When AlBN2 [P-4m2] ((110)-plane biaxial strain: +0.75%) is calculated with HSE06 hybrid DFT, the theoretical band gap is 4.4 eV.
When Rb3CdH5 [I4/mcm] ((001)-plane biaxial strain: +0.8%) is calculated with HSE06 hybrid DFT, the theoretical band gap is 4.2 eV.
When NaGaAs [C2/m] (at p = 6 GPa) is calculated with HSE06 hybrid DFT, the theoretical band gap is 1.0 eV.
When sodium bismuth sulfide [R-3m] is calculated with r2SCAN meta-GGA, the theoretical band gap is 1.5 eV. In the lab, NaBiS2 (alloy, Fm-3m) shows a band gap of 1.4 eV (nanostructure, optical absorption).
When Zr4InSnN2 [P-6m2] is calculated with HSE06 hybrid DFT, the theoretical band gap is 0.0 eV.
When Ba2AgAuSb2 [Pc] (-0.5% uniaxial strain along [100]) is calculated with HISS, the theoretical band gap is 0.5 eV.
When Li2AgAuZrS4 [I222] is calculated with B1WC, the theoretical band gap is 2.4 eV.
We ran HSE06 hybrid DFT on BaSrCu4O6 [C2/m] and found that its theoretical band gap is 0.0 eV.
When Ba3Sr3P3I2Cl [Cm] is calculated with r2SCAN meta-GGA, the theoretical band gap is 1.7 eV.
When YRhTe [F-43m] (-0.8% biaxial strain in the (111) plane) is calculated with r2SCAN0, the theoretical band gap is 1.7 eV.
We ran HSE12 on BaSrAg2S2Se [Cm] (at p = 2 GPa) and found that its theoretical band gap is 2.2 eV.
When Si4Ge3C [Cm] is calculated with HSE06 hybrid DFT, the theoretical band gap is 0.0 eV.
When Ir2CoAl4 [R-3m] is calculated with optPBE-vdW, the theoretical band gap is 0.0 eV.
When Ba4SbCl5 [Immm] (same cell size and shape as Ba4AsCl5) is calculated with DD-PBE0, the theoretical band gap is 2.5 eV.
When MgCdZn5O7 [R3m] is calculated with DD-PBE0, the theoretical band gap is 1.9 eV.
When layered hexagonal MgMoN2 (at p = 6 GPa) is calculated with TM, the theoretical band gap is 0.9 eV.
We ran TASK on orthorhombic silicon disulfide [Ibam] and found that its theoretical band gap is 4.2 eV.
When Li2GeSe3 [Imm2] is calculated with SG4, the theoretical band gap is 0.6 eV.
When VWTaRu [F-43m] is calculated with MS2, the theoretical band gap is 0.0 eV.
When HfTi2S2Se4 [P3m1] (same cell size and shape as HfSn2S2Se4) is calculated with HISS, the theoretical band gap is 1.1 eV.
When ZrOSe [P4/nmm] (same cell size and shape as ZrOS) is calculated with SCAN+rVV10, the theoretical band gap is 0.6 eV.
We ran DFT (PBEsol) on Zn3AlO4 [I-42m] and found that its theoretical band gap is 0.0 eV.
We ran HSE06 hybrid DFT on TiV2Sb [Ama2] (same cell size and shape as TiNb2Sb) and found that its theoretical band gap is 0.0 eV.
When rubidium hydrosulfide [P21/m] is calculated with RS-DDH, the theoretical band gap is 5.8 eV.